Computed values

WC predicts that MnCoTe2 (#51) has a magnetic moment per atom of 0.6 μ_B/atom.

DFT (PBEsol) predicts that D022 VPt3 (#139) has a magnetic moment per atom of 0.1 μ_B/atom. Experiment gives VPt3 (I4/mmm) a saturation moment per atom of 0.025 μB (4.2 K, high-field magnetization to 150 kOe).

PBE+U gives Li2CuFeF7 (#74) a magnetic moment per atom of 0.4 μ_B/atom.

DFT (PBEsol) gives CrMnO4 (#11) (-0.8% uniaxial strain along [001]) a magnetic moment per atom of 0.8 μ_B/atom. When unstrained Mn0.5Cr0.5O2 (alloy, orthorhombically distorted rutile, CaCl2 type, Pnnm) is measured, the saturation moment per atom is 0.107 μB.

rVV10 predicts that WReTe4 (#187) (at 0.5 GPa) has a magnetic moment per atom of 0.1 μ_B/atom.

DFT (PBE) gives HfTiV2O8 (#3) (-1.6% biaxial strain in the (001) plane) a magnetic moment per atom of 0.2 μ_B/atom.

DFT (PBE) predicts that Fe3Pb (#225) has a magnetic moment per atom of 1.7 μ_B/atom.

DFT-LDA predicts that MoVS2Se2 (#156) has a magnetic moment per atom of 0.0 μ_B/atom.

DFT-LDA predicts that SrCaVO4 (#107) has a magnetic moment per atom of 0.1 μ_B/atom.

DFT (PBE) predicts that vanadium dioxide (#136) (on the lattice of NbO2) has a magnetic moment per atom of 0.3 μ_B/atom.

LDA (VWN) predicts that CrPI (P-6m2) (on the lattice of MoPI) has a magnetic moment per atom of 0.5 μ_B/atom.

vdW-DF2 predicts that Co3Pd (#187) has a magnetic moment per atom of 1.3 μ_B/atom.

DFT (PBEsol) predicts that Mo2MnB2 (P4/mbm) (remark: not the ground state) has a magnetic moment per atom of 0.4 μ_B/atom.

r2SCAN meta-GGA predicts that Ba2VO4 (#14) has a magnetic moment per atom of 0.1 μ_B/atom.

r2SCAN+rVV10 predicts that TiCrCN (#160) (on the lattice of TiMoCN) has a magnetic moment per atom of 0.7 μ_B/atom.

revPBE predicts that NiPtCu (#156) has a magnetic moment per atom of 0.2 μ_B/atom.

DFT (PBE) predicts that Li2CoMn3O8 (#166) (+2% uniaxial strain along [11-20]) has a magnetic moment per atom of 0.6 μ_B/atom.

revPBE gives manganese disulfide (#205) a magnetic moment per atom of 0.3 μ_B/atom.

DFT (PBE) gives ZrNb4CrN6 (#156) a magnetic moment per atom of 0.2 μ_B/atom.

DFT (PBEsol) predicts that VMn2Sn (Fm-3m) has a magnetic moment per atom of 0.2 μ_B/atom.

DFT (PBEsol) gives MnVO4 (#65) a magnetic moment per atom of 0.5 μ_B/atom.

PBE+U gives Rb3FeTi7O17 (#8) a magnetic moment per atom of 0.2 μ_B/atom.

DFT (PBE) predicts that LaCrNi2Tl6 (#59) has a magnetic moment per atom of 0.4 μ_B/atom.

PBEsol+U predicts that Li2MnF5 (C2/c) (+2% uniaxial strain along [010]) (remark: not the ground state) has a magnetic moment per atom of 0.5 μ_B/atom.

PBE+U predicts that beta-Mn2V2O7 (C2/m) (+1% biaxial strain in the (100) plane) has a magnetic moment per atom of 0.9 μ_B/atom.

DFT (PBE) predicts that VMnFe4 (#187) (remark: doubtful) has a magnetic moment per atom of 1.2 μ_B/atom.

r2SCAN meta-GGA gives Ca3InMnO6 (C2/c) a magnetic moment per atom of 0.4 μ_B/atom.

r2SCAN meta-GGA predicts that CrMnTe2 (P4/mmm) has a magnetic moment per atom of 2.2 μ_B/atom.

DFT (PBEsol) predicts that KTlCr2F6 (#225) (+3% biaxial strain in the (001) plane) has a magnetic moment per atom of 0.8 μ_B/atom.

DFT-LDA gives In2MnFeO6 (#187) (+1.12% shear strain between [0001] and [1-100]) a magnetic moment per atom of 0.9 μ_B/atom.

DFT (PBE) gives YbMnO2 (#166) (remark: not the ground state; 4f moments left out) a magnetic moment per atom of 1.2 μ_B/atom.

DFT (PBE) gives YZr2Co9 (#160) a magnetic moment per atom of 0.8 μ_B/atom.